First-principles data

formula	symmetry	case	functional	remark	volume [Å³/atom]	experimental value
Na2Ni2CS	P4mm	+1% biaxial strain in the (001) plane	DFT-PBEsol	-	17.2	-
hcp Co	-	-	MEAM (force field)	-	11.0	volume 11.07 Å³/atom (diffraction)
TaGe	F-43m	-	CHGNet 0.3.0 (machine-learned potential)	-	25.9	-
Hf2N	P42/mnm	at 16 GPa	MACE-MPA-0 (machine-learned potential)	-	14.6	-
Sr3Zr3In2N2	P-4m2	-2.4% biaxial strain in the (001) plane	PET-OMat-S (machine-learned potential)	-	22.3	-
orthorhombic tridymite (SiO2)	C2221	-0.75% biaxial strain in the (001) plane	non-SCC DFTB (tight binding)	-	13.7	unstrained SiO2 (C2221): volume 15.08 Å³/atom (diffraction)
ScVZn2	P4/mmm	spins alternating (110) planes	DFT-PBEsol	-	15.6	-
In2Al2AsSb3	Imm2	at 0.5 GPa	DFT-PBEsol	-	24.4	-
Mn2SSe	R-3m	+3.6% biaxial strain in the (11-20) plane	MACE-MPA-0 (machine-learned potential)	not the ground state	19.4	-
Zr3TiO8	P-4m2	-	MACE-MPA-0+D3(BJ) (machine-learned potential)	-	11.2	-
Na2TiCrO6	P4/mmm	-	PET-MAD-S 1.6 (machine-learned potential)	-	10.6	-
Ba3SnTi2O9	P4/mmm	-1% biaxial strain in the (100) plane	rigid-ion Morse (force field)	-	13.1	-
Na2CuSbO4	P-6m2	-	revPBE	-	15.0	-
Mn3Fe3SnGe	P-6m2	at 2.5 GPa	DFT-PBEsol	-	12.1	-
Ga2AlP2As	P3m1	at 2 GPa	SCAN	-	20.8	-
MgCdZnO3	P3m1	-	DFT-PBEsol	-	13.3	-